DFT results

tetragonal Li₂BeZnSb₂ (space group P4̄m2); PET-OMat-S (machine-learned potential); volume: 20.1 Å3/atom
V3IrPt2 (space group C2/m); DFT (PBEsol); volume: 13.7 Å3/atom
rhombohedral Sr₂AuAs (space group R3m); MACE-MPA-0 (machine-learned potential); volume: 33.1 Å3/atom
KGaH4 (space group F-43m); vdW-DF-cx; volume: 16.2 Å3/atom [experiment: KGaH4 (Pnma): volume 15.26 Å³/atom (diffraction)]
rhombohedral BaPtAuIn (space group R3m); r²SCAN-L; volume: 27.0 Å3/atom
hexagonal YSc₃ (space group P6₃/mmc); HISS; volume: 27.8 Å3/atom
tetragonal RbKAg₂Se₂ (space group P4mm); TM; volume: 26.3 Å3/atom
orthorhombic SiC (space group Imm2); hybrid DFT (HSE06); volume: 10.8 Å3/atom [experiment: SiC (24-layer polytype, R3m): volume 10.37 Å³/atom (diffraction)]
NaAsS2 (space group C2/c); DFT (r2SCAN); volume: 22.5 Å3/atom [experiment: NaAsS2 (P21/c): volume 23.00 Å³/atom (diffraction)]
tetragonal Ca₂AuSb (space group I4/mmm); PET-OMAD-S (machine-learned potential); volume: 25.2 Å3/atom
Ti3N4 (space group R-3m); DFT (PBEsol); volume: 9.7 Å3/atom
monoclinic MgCd₂Ge₃As₆ (space group C2); hybrid DFT (HSE06); volume: 25.1 Å3/atom
orthorhombic CaCdCu₄O₆ (space group Pmm2), under biaxial strain of -3% in the (100) plane; HSE12s; volume: 11.4 Å3/atom
ScCdNi4 (space group F-43m); MS-B86bl; volume: 13.2 Å3/atom
tetragonal TiNb₂Fe₂Pd (space group I4mm); hybrid DFT (HSE06); volume: 14.3 Å3/atom
orthorhombic MgRuO₄ (space group Pnc2), under biaxial strain of +0.8% in the (001) plane; SevenNet-0 (machine-learned potential); volume: 11.2 Å3/atom